Computed values

optB88-vdW gives tetragonal PtAgIr6 in P4/mmm a density of electronic states g(E) within roughly 0.2 eV on either side of the Fermi level of 1.611 states/eV per atom.
GGA-PBEsol gives cubic ReRuFeAl in F-43m a bulk modulus of 262 GPa.
HISS predicts that orthorhombic ordered ZrFe4Si0.5Ge1.5 in Amm2 (magnetic ordering: ferromagnetic) has a net magnetic moment μ of 1.66 μ_B/atom.
r²SCAN gives tetragonal Mo5Ge3 in I4/mcm (-1.5% [001] uniaxial strain) a computed band gap of 0.00 eV. When unstrained Mo5Ge3 (I4/mcm) is measured, the band gap is 0 eV (metallic, no gap).
GW (G₀W₀@r²SCAN) predicts that Cd3HgTe4 in Fmm2 (+0.75% uniaxial strain along [110]) has a computed E_g (direct) of 1.119 eV. As measured, Cd0.75Hg0.25Te (alloy, F-43m) has an optical gap of 1.03 eV (film, electrodeposited, annealed at 300 C, optical absorption).
PET-OMat-S (machine-learned potential) predicts that cubic Mn3Si in Pm-3m (remark: without LO-TO splitting) has a highest Γ-point phonon frequency of 359 cm^-1.
mBEEF predicts that Si3GeSn2 in P3m1 (remark: doubtful: it includes the strain energy of another functional's geometry) has a formation energy per atom of 0.18 eV per atom.
WC predicts that monoclinic Mg8TiSi3Se16 in Pm (remark: doubtful: it includes the strain energy of another functional's geometry) has a formation energy per atom of -1.00 eV per atom.
GFN1-xTB (tight binding) gives tetragonal Ge13C in I-4m2 a cell volume per atom of 22.5 Å3/atom.
r²SCAN+D3(BJ) gives ZrNbS4 in P2/m a ρ of 4.151 g/cc, an average nearest-neighbor distance of 2.494 angstrom, a cell length a of 5.853 angstrom, a cell parameter along the b axis of 3.498 angstrom, a lattice parameter c of 6.104 angstrom and a ∠(a, c) of the conventional cell of 90.39 deg.
HSE gives trigonal RbHgTlCl6 in P312 (in the unit cell of CsHgTlCl6) a computed band gap of 3.34 eV.
MACE-MPA-0 (machine-learned potential) predicts that monoclinic SrCa2Te3 in C2/c has a polycrystalline transverse sound velocity of 2.261 km/s and a θ_D^el of 228.9 K.
r²SCAN gives tetragonal ScSb in P4/mmm (remark: without LO-TO splitting) a highest Γ-point phonon frequency of 149 cm^-1.
SevenNet-l3i5 (machine-learned potential) predicts that rhombohedral Y3TaCo8 in R3m has a formation energy per atom of -0.16 eV per atom.
GGA-PBEsol predicts that rhombohedral KTlInTiCl6 in R3 (-1% (11-20) biaxial strain) has a net magnetic moment μ of 0.10 μ_B/atom.
GGA-PBEsol gives tetragonal Ti2CrPt9 in P4/mmm (-2% (110) biaxial strain) a cell length a of 3.885 angstrom, a lattice parameter c of 11.44 angstrom, a ρ of 18.32 g/cc, an average nearest-neighbor distance of 2.688 angstrom, a d_min(Pt–first shell) of 2.681 angstrom and a distance from Pt to its farthest first-shell neighbor of 2.800 angstrom.
r²SCAN predicts that monoclinic NaGaCl3Br in Cc has a formation energy per atom of -1.55 eV per atom.
rev-vdW-DF2 predicts that monoclinic Te3Se4 in C2/m (P = 1.5 GPa) has a computed band gap of 0.00 eV.
SevenNet-0 (machine-learned potential) predicts that trigonal ordered AgIn0.5Ga0.5Se2 in P-3m1 (remark: without LO-TO splitting) has a highest Γ-point phonon frequency of 251 cm^-1.
MN15-L predicts that NbIrSi in F-43m has an average electron effective mass of 0.21 m_0.
GGA-PBEsol predicts that trigonal NaCuCdS2 in P3m1 (P = 3 GPa) has a computed band gap of 0.25 eV.
HSE06+D3(BJ) gives CuSnS3 in R-3 a computed band gap of 0.00 eV.
GGA-PBEsol predicts that hexagonal Hf5Ga3 in P6_3/mcm (+0.8% (0001) biaxial strain) has a cell volume per atom of 19.4 Å3/atom. Experimentally, unstrained Hf5Ga3 (P63/mcm) has a volume of 19.48 Å³/atom (diffraction).
r²SCAN+D4 predicts that CH3F2NOS in P-1 (at 1 GPa) (remark: doubtful) has a m_h* (harmonic average over directions) of 6.046 m_0.